Nb1 Ta1 Zn2 in P4mm by mBEEF -> mean atomic volume 16 Å³/atom
Hf1 O6 Zr5 in P-62m by HSE06 hybrid DFT -> mean atomic volume 13 Å³/atom
HfTiNi2Si2 in R3m by GAM -> mean atomic volume 15 Å³/atom
Cu3Ag3O2 in P1 by r2SCAN meta-GGA -> mean atomic volume 13 Å³/atom
N5 Ti2 V1 Zr2 in I4mm by GGA-PBEsol -> mean atomic volume 10 Å³/atom
Sc3 Si2 Sn3 in P-62m by PET-OMAD-S (machine-learned potential) -> mean atomic volume 20 Å³/atom
HfO2 in Pmn21 by HSE06 hybrid DFT -> mean atomic volume 11 Å³/atom; vs experiment: HfO2 (P21/c): volume 11.53 Å³/atom (diffraction)
ZnO in I4cm by SevenNet-l3i5 (machine-learned potential) -> mean atomic volume 14 Å³/atom; vs experiment: ZnO (P63mc): volume 11.90 Å³/atom (293 K, diffraction)
Hf1 S2 Se3 Te1 Zr2 in Cm by r2SCAN+D3(BJ) -> mean atomic volume 26 Å³/atom
As1 Co1 Mg1 in Pnma by MACE-MPA-0 (machine-learned potential) -> mean atomic volume 15 Å³/atom
Ag5 Ni2 Pt2 in Immm by GGA-PBEsol -> mean atomic volume 15 Å³/atom
Hf4 Mg1 O10 Zn1 in Amm2 by r2SCAN meta-GGA -> mean atomic volume 13 Å³/atom
At1 Cd4 Cl7 in P1 by HSE06 hybrid DFT (remark: doubtful: it relaxed to a cell whose proportions differ from the given one's by over 8%) -> mean atomic volume 38 Å³/atom
N1 Ta1 Ti1 in P4/nmm by r2SCAN meta-GGA -> mean atomic volume 13 Å³/atom
Ga1 P1 S3 Se1 in P1 by GGA-PBEsol -> mean atomic volume 23 Å³/atom
Hf1 Re4 Zr1 in P63mc by PET-MAD-S 1.6 (machine-learned potential) -> mean atomic volume 17 Å³/atom
Ir1 Mn2 Sc3 Sn3 in Amm2 by GGA-PBEsol -> mean atomic volume 19 Å³/atom
Ag2 Ge1 Hg1 S3 Te1 in Cm by r2SCAN+D3(BJ) -> mean atomic volume 24 Å³/atom
Ca3NiAl3Si2 in P-62m by PET-OMat-S (machine-learned potential) -> mean atomic volume 20 Å³/atom
Co2 P2 Ti1 in P-3m1 by PET-OMat-S (machine-learned potential) -> mean atomic volume 13 Å³/atom
H6 Ru1 Sr2 in Fm-3m by DFT-LDA -> mean atomic volume 11 Å³/atom; vs experiment: volume 12.19 Å³/atom (diffraction)
Al1 As2 In2 Sb1 in Cm by HSE06 hybrid DFT -> mean atomic volume 28 Å³/atom
In1 La3 Ru1 in P63/mmc by r2SCAN meta-GGA -> mean atomic volume 30 Å³/atom
strontium hafnate (SrHfO3) in Ima2 by SevenNet-l3i5 (machine-learned potential) -> mean atomic volume 15 Å³/atom
Bi2 Po3 in R-3m by PET-MAD-S 1.6+D3(BJ) (machine-learned potential) -> mean atomic volume 36 Å³/atom
Al2 Au1 Sc3 in P4/mmm by HSE06 hybrid DFT -> mean atomic volume 19 Å³/atom
Cd1 Sb4 Sn2 Zn1 in I-4 by GGA-PBEsol -> mean atomic volume 33 Å³/atom
Cu3Au-type TiPt3 by GGA-PBEsol -> mean atomic volume 15 Å³/atom; vs experiment: volume 14.80 Å³/atom (diffraction)
Al2 Cu4 Ni1 in R3m by r2SCAN meta-GGA -> mean atomic volume 12 Å³/atom
Pd2 Sc1 Sn1 in P63/mmc by r2SCAN meta-GGA -> mean atomic volume 19 Å³/atom; vs experiment: Pd2 Sc1 Sn1 (Fm-3m): volume 17.19 Å³/atom (diffraction)
Cs2K3NaI6 in Cm by GGA-PBEsol -> mean atomic volume 45 Å³/atom
Cr2Co in I4/mmm by MEAM (force field) (remark: doubtful: it relaxed to a cell whose proportions differ from the given one's by over 8%) -> mean atomic volume 12 Å³/atom